Computed values

Q: What does MACE-MPA-0 (machine-learned potential) give for trigonal B5AlSb3As3 (space group P3m1) (remark: without LO-TO splitting)?
A: The highest zone-center phonon frequency is 525 cm⁻¹.

Task: estimate the DFT (r2SCAN) result for tetragonal TiCoCu (space group I4mm) (under 7.5 GPa pressure).
Answer: lattice constant a 3.026 Å, lattice constant c 8.004 Å, density 7.718 g/cm³, mean distance to the nearest neighbour 2.494 Å, shortest distance from Cu to its first shell of neighbours 2.519 Å and longest distance from Cu to its first shell of neighbours 2.673 Å

Q: What does PET-OMat-S (machine-learned potential) give for orthorhombic Hf3CdC (space group Cmcm) (remark: without LO-TO splitting)?
A: The highest zone-center phonon frequency is 586 cm⁻¹.

Task: estimate the DFT (r2SCAN) result for tetragonal Ir4Rh4Zn4Al3In (space group P-42m) (remark: doubtful).
Answer: density of states within about 0.4 eV of the Fermi level 0.288 states/eV per atom

Q: What does HSE06+D3 give for MnO3Cl (space group Cmc21) (at 2 GPa)?
A: The lattice constant a is 6.852 Å, the lattice constant b is 9.840 Å, the lattice constant c is 4.824 Å, the density is 2.826 g/cm³, the mean distance to the nearest neighbour is 1.654 Å and the shortest distance from Cl to its first shell of neighbours is 2.068 Å.
Measurements on MnO3Cl (Cmc21) find a = 7.154, b = 10.083, c = 5.009 Å (single crystal, single-crystal X-ray diffraction, on the paper's own axes).

Q: What does r2SCAN+D3(BJ) give for C6H3Cl2NO2 (space group P21/m) (at 4 GPa) (remark: doubtful: two programs disagree under rVV10)?
A: The mean electron effective mass is 1.88 electron masses.

Q: What does DD-r2SCANH give for anatase-type ZrO2 (space group I41/amd)?
A: The computed smallest direct gap is 6.778 eV.
Experimentally, ZrO2 (monoclinic, P21/c) has a smallest direct gap of 5.3 eV (electron energy loss spectroscopy).

Task: estimate the PBEsol+DMFT result for Y2TaNbSn2 (space group P-4m2) (+4.5% shear strain between [110] and [001]).
Answer: largest lasting moment of a d shell in the paramagnet 0.101 μB, largest instantaneous moment of a d shell 1.729 μB and mass enhancement of the quasiparticles 1.022

Q: What does N12 give for tetragonal ScAuIn5 (space group P4/mmm)?
A: The density of states within about 0.2 eV of the Fermi level is 0.451 states/eV per atom.

Task: estimate the PET-MAD-S 1.6 (machine-learned potential) result for orthorhombic Sn2LaPt (space group Cmcm).
Answer: lowest optical phonon at the zone centre (negative if imaginary) 37.57 cm⁻¹

Q: What does hybrid DFT (HSE06) give for monoclinic Sn4Si9C (space group Cm) (-1.6% [001] uniaxial strain)?
A: The volume is 21.4 Å³ per atom.

Task: estimate the PET-OMat-S (machine-learned potential) result for hexagonal YAuSi (space group P6_3/mmc).
Answer: formation energy -0.85 eV per atom

Task: estimate the OFR2 result for cubic CrIr3 (space group Pm-3m) (+1.5% [111] uniaxial strain).
Answer: net magnetic moment 0.31 μB per atom

Task: estimate the DFT (r2SCAN) result for tetragonal Ni5Mn3 (space group I4/mmm).
Answer: volume 11.8 Å³ per atom

Q: What does DFT-PBEsol give for tetragonal Sc2VAsO8 (space group I-4) (-1% [001] uniaxial strain)?
A: The hole mass (harmonic mean over directions) is 2.355 m_e, the energy relative to the unstrained cell is 0.742 meV/atom and the uniaxial stress, positive in tension is -1.993 GPa.

Task: estimate the PET-OMat-S (machine-learned potential) result for monoclinic ScNbCoSi2 (space group C2/m) (remark: without LO-TO splitting).
Answer: highest zone-center phonon frequency 449 cm⁻¹

Task: estimate the DFT-PBEsol result for tetragonal Ga3BiTe2 (space group I4/mmm).
Answer: density of states within about 0.2 eV of the Fermi level 0.358 states/eV per atom

Task: estimate the BEEF-vdW result for rhombohedral Pt2PdNi4 (space group R3m) (ferromagnetic order).
Answer: density of states within about 0.4 eV of the Fermi level 1.409 states/eV per atom, spin polarisation near the Fermi level -57.35 % and largest spin moment on one atom 0.804 μB

Q: What does rev-vdW-DF2 give for hexagonal ordered W0.75Mo0.25S2 (space group P-6m2)?
A: The volume is 18.0 Å³ per atom.

Q: What does vdW-DF2 give for triclinic Fe4Sb5O13 (space group P-1) (using the Fe4As5O13 cell parameters)?
A: The net magnetic moment is 0.86 μB per atom.

Task: estimate the DFT (r2SCAN) result for trigonal In5AlSb3As3 (space group P3m1).
Answer: formation energy -0.30 eV per atom

Q: What does DFT (r2SCAN) give for hexagonal SrIr2In9 (space group P6/mmm)?
A: The volume is 24.5 Å³ per atom.

Q: What does optB88-vdW give for trigonal V3MnGa2C2 (space group P3m1)?
A: The net magnetic moment is 0.32 μB per atom.

Q: What does OFR2 give for C20H20F6O4PS12 (space group P-1) (at 0.5 GPa)?
A: The density of states within about 0.4 eV of the Fermi level is 0.067 states/eV per atom.

Task: estimate the r2SCAN+D3(BJ) result for rhombohedral Sb4Te3 (space group R-3m) (biaxially strained by -0.75% in the (0001) plane).
Answer: lattice constant a 4.268 Å, lattice constant c 84.87 Å, density 6.474 g/cm³, mean distance to the nearest neighbour 2.992 Å, shortest distance from Te to its first shell of neighbours 2.990 Å and longest distance from Te to its first shell of neighbours 3.163 Å
As measured, unstrained Sb4Te3 (R-3m) has a = 4.275, c = 83.564 Å (293 K, diffraction).

Task: estimate the SCAN result for tetragonal CuBSeS (space group P-4).
Answer: computed band gap 1.84 eV

Q: What does SevenNet-l3i5 (machine-learned potential) give for tetragonal Ti2TaSn (space group P4_2/mmc) (biaxially strained by -1% in the (001) plane)?
A: The energy relative to the unstrained cell is 2.632 meV/atom and the mean in-plane stress, positive in tension is -2.293 GPa.

Task: estimate the DFT (r2SCAN) result for rambergite (MnS) (under 2 GPa pressure) (remark: not the ground state).
Answer: net magnetic moment 2.50 μB per atom

Task: estimate the DFT-PBEsol result for monoclinic ordered Cs0.5Rb0.5F2 (space group C2/m).
Answer: energy relative to the Cmmm order -37.24 meV/atom

Task: estimate the DFT-PBEsol result for rhombohedral Ti2BiAs (space group R-3m) (using the Zr2BiAs cell parameters).
Answer: density of states within about 0.2 eV of the Fermi level 0.801 states/eV per atom, mean Fermi velocity 2.278 10⁵ m/s, shear modulus (Hill average) 26.46 GPa, Young's modulus (Hill average) 66.95 GPa, elastic constant C11 82.75 GPa and elastic constant C12 38.99 GPa

Q: What does MACE-MPA-0 (machine-learned potential) give for monoclinic Ca2Mg2AgAu3Zn2 (space group C2)?
A: The volume is 21.3 Å³ per atom.

Task: estimate the SevenNet-l3i5 (machine-learned potential) result for rhombohedral Mg3Ga2O6 (space group R3m).
Answer: elastic constant C44 49.94 GPa, Poisson's ratio (Hill average) 0.350, longitudinal speed of sound in a polycrystal 7.046 km/s, transverse speed of sound in a polycrystal 3.381 km/s and elastic Debye temperature 501.9 K